First-principles data

A neutral Sn vacancy in La2PbSnO6 (R3) (40-atom cell, from the pure elements) was studied in DFT-HSE06 (remark: doubtful: it includes the strain energy of another functional's geometry), where its E_f equals 5.53 eV. Within DFT-PBEsol, Mo substituting for Pt in PtIn2 (Fm-3m) (1 in 8) (remark: doubtful) is found to have an average DOS within approximately ±0.4 eV of the Fermi level of 0.426 states/eV per atom. Within PET-MAD-S 1.6 (machine-learned potential), Sb at the Rh position in L12 Rh3Ti (1 in every 24 substituted) is found to have a substitution energy of -0.39 eV. An isolated sheet of Pt3MnO8 (R-3m) (1-layer-thick film) was studied in GAM (remark: not the ground state; doubtful: it includes the strain energy of another functional's geometry), where its ΔH_f equals -0.41 eV/atom. orthorhombic CoLa2O4 (Cmce) was studied in DFT-r2SCAN, where its magnetic moment per atom equals 0.39 μ_B/atom. Within r2SCAN+SOC, TiPd5Si (P4/mmm) is found to have an average DOS within approximately ±0.4 eV of the Fermi level of 0.536 states/eV per atom. Within DFT-HSE06, Ga at the Cd position (4-fold site) in Cd4NaAs3 (R-3m) (1 in every 16 substituted) is found to have a substitution energy of 0.40 eV. Experiment gives In0.25Ga0.75N (alloy, wurtzite, P63mc) a band gap of 2.71 eV (film, spectroscopic ellipsometry). Within DD-RSH-CAM, InGa3N4 (Pmm2) is found to have a calculated widest band gap in the vicinity of the Fermi level of 2.347 eV and a calculated HOMO-LUMO gap of 2.347 eV. Within DFT-HSE06, C substituting for B in Ta2CrB2 (P4/mbm) (1 in 12) is found to have an average DOS within approximately ±0.4 eV of the Fermi level of 0.176 states/eV per atom. Within B3LYP, scheelite strontium tungstate (I41/a) is found to have a calculated widest band gap in the vicinity of the Fermi level of 6.470 eV and a calculated HOMO-LUMO gap of 6.470 eV. Within HSE12s, the (100) surface of ZnGeO3 (Pnma) (10.1 Å film) is found to have a calculated electronic band gap of 3.75 eV. Within DFT-PBEsol, Sb at the Sn position (11-fold site) in Sn5RhLa (P4/mmm) (1 in every 20 substituted) is found to have an average DOS within approximately ±0.4 eV of the Fermi level of 0.475 states/eV per atom.